According to PBEsol, AlNiBa₂ (space group R3m, #160) has a volume of 34.7 Å³/atom. According to r2SCAN, Ga₂CdSc₂ (space group P4/mbm, #127) has a volume of 19.6 Å³/atom. According to r²SCAN+D3(BJ), Ru₄Zr₂HfGe₂Si₂ (space group Immm, #71) has a volume of 15.7 Å³/atom. According to Hartree-Fock+SOC, tantalum phosphide (space group I4₁md, #109) (+2% [001] uniaxial strain) has a volume of 16.6 Å³/atom. At the HSE03 level, InAlCuAgTe₄ (space group I4̄, #82) shows a volume of 30.7 Å³/atom. According to PBEsol, TlBr₂I (space group P6₃/mmc, #194) has a volume of 47.4 Å³/atom. According to r2SCAN, CoHfSi (space group Pnma, #62) (biaxially strained by +1% in the (010) plane) has a volume of 14.3 Å³/atom. In experiments on Ta (Im-3m), the volume is 18.01 Å³/atom (diffraction). According to GAM, bcc tantalum metal has a volume of 18.4 Å³/atom. According to GFN1-xTB (tight binding), Ga3AlAs4 (space group P3m1) has a volume of 23.4 Å³/atom. According to EAM (force field), PtCo₃Fe₂ (space group P3̄m1, #164) (+2.4% [0001] uniaxial strain) has a volume of 11.6 Å³/atom. At the PBEsol level, AlGa₆La (space group P4/mmm, #123) (+3% [110] uniaxial strain) shows a volume of 19.9 Å³/atom. According to PBEsol, V3Ni (space group Pm-3n) (-2% uniaxial strain along [111]) has a volume of 12.2 Å³/atom.